Calculations on cubic SrSnO3 (Pm-3m) with PBEsol yield a direction-averaged optical dielectric constant of 4.294, an orientationally averaged refractive index in the long-wavelength limit of 2.072 and a birefringence n_∥ − n_⊥ relative to the optic axis of 0.000. With PBE+D3(BJ), we obtain for monoclinic HfPtS4 (P2/m) (-1.2% (100) biaxial strain) (remark: doubtful) a direction-averaged optical dielectric constant of 12.67 and an orientationally averaged refractive index in the long-wavelength limit of 3.559. Experimentally, CaTiO3 (Pnma) has an electronic permittivity of 5.7 (single crystal, infrared reflectivity fit). Experimentally, CaTiO3 (perovskite, orthorhombic, Pnma) has a refractive index of 2.38 (at 589 nm) and a size of the birefringence of 0.002 (single crystal, at 589 nm). With LDA, we obtain for tetragonal CaTiO3 a direction-averaged optical dielectric constant of 6.391, an orientationally averaged refractive index in the long-wavelength limit of 2.528 and a birefringence n_∥ − n_⊥ relative to the optic axis of 0.008. Experimentally, ZrSiO4 (phase not stated) has an electronic permittivity of 3.8 (from refractive index squared). Calculations on cubic ZrSiO4 (F-43m) with PBE yield a direction-averaged optical dielectric constant of 2.309. Experimentally, unstrained HfO2 (phase not stated) has an electronic permittivity of 4 (refractive index squared). Calculations on rutile HfO2 (P4_2/mnm) (uniaxial strain ε = +1.2% along [100]) with PBE yield a direction-averaged optical dielectric constant of 4.698. Calculations on orthorhombic InAlPAs (Pmm2) with PBEsol (remark: doubtful) yield a direction-averaged optical dielectric constant of 10.62 and an orientationally averaged refractive index in the long-wavelength limit of 3.259. Experiment gives AlP (F-43m) an electronic permittivity of 7.54 and a refractive index of 3 (zincblende, 298 K). With LDA, we obtain for zinc-blende AlP (F-43m) a direction-averaged optical dielectric constant of 8.321, an orientationally averaged refractive index in the long-wavelength limit of 2.885 and a birefringence n_∥ − n_⊥ relative to the optic axis of 0.000. When unstrained SiC (P63mc) is measured, the electronic permittivity is 6.84 (along c, long-wavelength limit of Cauchy fit to measured indices). Calculations on wurtzite SiC (uniaxial strain ε = +2.4% along [1-100]) with PBE yield a direction-averaged optical dielectric constant of 7.068. With r2SCAN, we obtain for orthorhombic HfSnO4 (Cmmm) (+2% (001) biaxial strain) a direction-averaged optical dielectric constant of 4.271. With PBEsol, we obtain for InAlN2 (P3m1) (-0.5% biaxial strain in the (0001) plane) (remark: doubtful) a direction-averaged optical dielectric constant of 6.361. Measurements on CdCl2 (R-3m) find a refractive index of 1.85 (at 589 nm, middle principal value). With PBE+D2, we obtain for CdCl2 (R-3m) a direction-averaged optical dielectric constant of 3.495, an orientationally averaged refractive index in the long-wavelength limit of 1.870 and a birefringence n_∥ − n_⊥ relative to the optic axis of -0.169. Calculations on trigonal InGa3Al2P6 (P3m1) with PBEsol (remark: doubtful) yield a direction-averaged optical dielectric constant of 9.812 and an orientationally averaged refractive index in the long-wavelength limit of 3.132. Experimentally, HfTiO4 (orthorhombic, Pbcn) has a refractive index of 2.2 (film, at 550 nm, annealed, XPS Hf:Ti 0.38:0.62). Calculations on tetragonal HfTiO4 (P-42_1m) with PBE yield a direction-averaged optical dielectric constant of 6.085, an orientationally averaged refractive index in the long-wavelength limit of 2.467 and a birefringence n_∥ − n_⊥ relative to the optic axis of 0.150. Calculations on zinc-blende SiGe with PBE (remark: doubtful) yield a direction-averaged optical dielectric constant of 15.73. With PBEsol, we obtain for rhombohedral NaNbO3 (R3m) a direction-averaged optical dielectric constant of 5.188. Calculations on In2GaAlP4 (Cm) with PBEsol (remark: doubtful) yield a direction-averaged optical dielectric constant of 10.29 and an orientationally averaged refractive index in the long-wavelength limit of 3.207. Calculations on tetragonal ZrOS (uniaxial strain ε = +1% along [110]) with PBEsol (remark: doubtful) yield a direction-averaged optical dielectric constant of 10.49 and an orientationally averaged refractive index in the long-wavelength limit of 3.239. In the lab, unstrained KNbO3 (Amm2) shows an electronic permittivity of 4.69 and a refractive index of 2.3. In the lab, unstrained KNbO3 (orthorhombic, Amm2) shows a size of the birefringence of 0.1323 (single crystal, at 1064 nm). Calculations on tetragonal perovskite KNbO3 (+2.25% (001) biaxial strain) with PBE yield a direction-averaged optical dielectric constant of 6.302, an orientationally averaged refractive index in the long-wavelength limit of 2.510 and a birefringence n_∥ − n_⊥ relative to the optic axis of -0.066. Calculations on trigonal Mg3As2 (+2% (10-10) biaxial strain) with PBEsol (remark: doubtful) yield a direction-averaged optical dielectric constant of 11.33 and an orientationally averaged refractive index in the long-wavelength limit of 3.366. With r2SCAN, we obtain for YGaN2 (P3m1) (-2.4% biaxial strain in the (0001) plane) a direction-averaged optical dielectric constant of 6.436. In experiments on MgS (Fm-3m), the refractive index is 2.268 (at 589 nm, 298 K). In experiments on MgS (rock-salt, Fm-3m), the electronic permittivity is 5.11. Calculations on MgS (P63mc) with AM05 yield a direction-averaged optical dielectric constant of 4.041, an orientationally averaged refractive index in the long-wavelength limit of 2.010 and a birefringence n_∥ − n_⊥ relative to the optic axis of 0.013. Calculations on trigonal MgZn2O3 (P3m1) with PBEsol (remark: doubtful) yield a direction-averaged optical dielectric constant of 4.325 and an orientationally averaged refractive index in the long-wavelength limit of 2.080. Calculations on rhombohedral GaAlPAs (R3m) (+1% (11-20) biaxial strain) with PBEsol (remark: doubtful) yield a direction-averaged optical dielectric constant of 10.65 and an orientationally averaged refractive index in the long-wavelength limit of 3.264. In the lab, AlAs (F-43m) shows an electronic permittivity of 8.16 and a refractive index of 3.2 (sphalerite, at 540 nm). Calculations on zinc-blende AlAs (F-43m) with r2SCAN yield a direction-averaged optical dielectric constant of 8.208, an orientationally averaged refractive index in the long-wavelength limit of 2.865 and a birefringence n_∥ − n_⊥ relative to the optic axis of 0.000. Calculations on rhombohedral ZrSiC2 (R3m) (+2.4% (0001) biaxial strain) with PBEsol (remark: doubtful) yield a direction-averaged optical dielectric constant of 13.99 and an orientationally averaged refractive index in the long-wavelength limit of 3.740. When Si3N4 (P63/m) is measured, the electronic permittivity is 4. Calculations on β-Si3N4 with PBEsol yield a direction-averaged optical dielectric constant of 4.327. With PBE, we obtain for tetragonal MgZn3O4 (I-42m) (+1.5% (001) biaxial strain) (remark: doubtful) a direction-averaged optical dielectric constant of 4.364 and an orientationally averaged refractive index in the long-wavelength limit of 2.089. When BaTiO3 (Pm-3m) is measured, the refractive index is 2.42 (cubic, mean index). When BaTiO3 (P4mm) is measured, the size of the birefringence is 0.097 (single crystal, at 450 nm). When BaTiO3 (tetragonal perovskite, P4mm) is measured, the electronic permittivity is 5.3 (single crystal, ellipsometry). Calculations on cubic perovskite BaTiO3 with LDA yield a direction-averaged optical dielectric constant of 6.803, an orientationally averaged refractive index in the long-wavelength limit of 2.608 and a birefringence n_∥ − n_⊥ relative to the optic axis of 0.000. Calculations on tetragonal Li2ClF (P4/mmm) (uniaxial strain ε = +3% along [100]) with PBE+D3(BJ) yield a direction-averaged optical dielectric constant of 2.511 and an orientationally averaged refractive index in the long-wavelength limit of 1.585. With PBEsol, we obtain for rhombohedral In2GaAl2P5 (R3m) (uniaxial strain ε = +3.6% along [1-100]) (remark: doubtful) a direction-averaged optical dielectric constant of 10.05 and an orientationally averaged refractive index in the long-wavelength limit of 3.171. In experiments on unstrained ZnTe (F-43m), the refractive index is 2.76 (at 1240 nm, 298 K). In experiments on unstrained ZnTe (sphalerite, F-43m), the electronic permittivity is 7.28. Calculations on wurtzite ZnTe (P6_3mc) (+3% (0001) biaxial strain) with PBEsol (remark: doubtful) yield a direction-averaged optical dielectric constant of 8.995 and an orientationally averaged refractive index in the long-wavelength limit of 2.999. Measurements on unstrained ZrO2 (cubic, Fm-3m) find a refractive index of 2.1503 (at 643.847 nm, 298 K, yttria-stabilised cubic zirconia). Measurements on unstrained ZrO2 (phase not stated) find an electronic permittivity of 4.8 (refractive index squared) and a size of the birefringence of 0.07. Calculations on anatase-type ZrO2 (uniaxial strain ε = -1% along [001]) with LDA yield a direction-averaged optical dielectric constant of 4.480, an orientationally averaged refractive index in the long-wavelength limit of 2.117 and a birefringence n_∥ − n_⊥ relative to the optic axis of -0.047.